{"compound": "orthorhombic VW2NbSi4", "space_group": "Pmm2", "method": "DFT (LDA)", "remark": "doubtful: it includes the strain energy of another functional's geometry", "E_form [eV per atom]": -0.22}
{"compound": "hexagonal tricobalt nitride (Co3N)", "space_group": "P-6m2", "method": "DFT (LDA)", "E_form [eV per atom]": -0.09, "expt.": "Co3N (P6322): formation enthalpy 8.4 kJ/mol (298 K)"}
{"compound": "LiNbO3-type MgTiO3", "space_group": "R3c", "method": "revTPSS", "remark": "doubtful: it includes the strain energy of another functional's geometry", "E_form [eV per atom]": -2.97, "expt.": "MgTiO3 (R-3): formation enthalpy -1571.8 kJ/mol (298 K)"}
{"compound": "TiP2S6", "space_group": "R3", "method": "r²SCAN+D3(BJ)", "E_form [eV per atom]": -0.76}
{"compound": "hexagonal KLaSe2", "space_group": "P6_3/mmc", "method": "DFT-r2SCAN", "E_form [eV per atom]": -2.10}
{"compound": "tetragonal In2GaAsBi2", "space_group": "I-4m2", "method": "PET-MAD-S 1.6 (machine-learned potential)", "E_form [eV per atom]": -0.14}
{"compound": "monoclinic ordered Sr2Se0.5S2.5", "space_group": "Cm", "method": "DFT-PBEsol", "E_form [eV per atom]": -1.64}
{"compound": "CaBiAsO6", "space_group": "P312", "method": "DFT-PBEsol", "E_form [eV per atom]": -1.64}
{"compound": "trigonal Pb2MgI6", "space_group": "P-31m", "method": "r²SCAN+D3(BJ)", "E_form [eV per atom]": -1.15}
{"compound": "CaPtAl2", "space_group": "R3m", "method": "BEEF-vdW", "E_form [eV per atom]": -0.73}
{"compound": "monoclinic ordered LaInTe0.5Se1.5", "space_group": "Pm", "method": "DFT-HSE06", "E_form [eV per atom]": -1.48}
{"compound": "ScSnTe", "space_group": "P4/nmm", "method": "r²SCAN-L", "E_form [eV per atom]": -0.81}
{"compound": "AlSb", "space_group": "F-43m", "method": "RPA@r²SCAN", "E_form [eV per atom]": -0.33, "expt.": "formation enthalpy -50.2 kJ/mol (cubic, 298 K)"}
{"compound": "Ba10SbP7", "space_group": "C2", "method": "DFT-PBEsol", "E_form [eV per atom]": -1.07}
{"compound": "cubic caesium selenide (Cs2Se)", "space_group": "Fm-3m", "method": "AM05", "E_form [eV per atom]": -1.06}
{"compound": "orthorhombic WRuSiGe3", "space_group": "Amm2", "method": "LAK", "E_form [eV per atom]": 0.16}
{"compound": "BaCu2Al", "space_group": "R-3m", "method": "LAK", "E_form [eV per atom]": -0.21}
{"compound": "monoclinic Pt2Pd2Co3Ni", "space_group": "C2/m", "method": "DFT-PBEsol", "E_form [eV per atom]": -0.01}
{"compound": "tetragonal ZrPdIn2", "space_group": "P4/mmm", "method": "DFT-PBEsol", "E_form [eV per atom]": -0.49}
{"compound": "K2CaGeO4", "space_group": "I-4", "method": "DFT-PBEsol", "E_form [eV per atom]": -2.10}
{"compound": "CaY2Ag2Au", "space_group": "I4mm", "method": "DFT-r2SCAN", "E_form [eV per atom]": -0.53}
{"compound": "trigonal ZrPb2S5Se", "space_group": "P3m1", "method": "HSE06+D3(BJ)", "E_form [eV per atom]": -0.67}
{"compound": "rhombohedral MoCu4", "space_group": "R-3m", "method": "WC", "remark": "doubtful: it includes the strain energy of another functional's geometry", "E_form [eV per atom]": 0.18}
{"compound": "Ni2In-type calcium dihydride", "space_group": "P6_3/mmc", "system": "started as Cmcm", "method": "TPSS", "E_form [eV per atom]": -0.61, "expt.": "CaH2 (Pnma): formation enthalpy -181 kJ/mol"}
{"compound": "monoclinic ordered Hf0.75Zr0.25Se1.5Te0.5", "space_group": "P2/m", "method": "rVV10", "E_form [eV per atom]": -1.15}
{"compound": "rhombohedral GeSb2SeTe3", "space_group": "R3m", "method": "rVV10", "E_form [eV per atom]": -0.14}
{"compound": "LiBeSb", "space_group": "P63mc", "method": "PET-OMat-S+D3(BJ) (machine-learned potential)", "E_form [eV per atom]": -0.27}
{"compound": "monoclinic ordered LaYP0.5Sb0.5Bi", "space_group": "P2/m", "method": "vdW-DF-cx", "remark": "doubtful: it includes the strain energy of another functional's geometry", "E_form [eV per atom]": -1.18}
{"compound": "Ta3NbMo2C6", "space_group": "P3m1", "method": "DFT-HSE06", "E_form [eV per atom]": -0.43}
{"compound": "cubic V3Fe", "space_group": "Pm-3n", "method": "AM05", "E_form [eV per atom]": -0.21}
{"compound": "tetragonal Mn3FeAl4", "space_group": "P4/mmm", "method": "SevenNet-0 (machine-learned potential)", "E_form [eV per atom]": -0.32}
{"compound": "tetragonal Hf5In", "space_group": "P4/mmm", "method": "DFT-PBEsol", "E_form [eV per atom]": -0.02}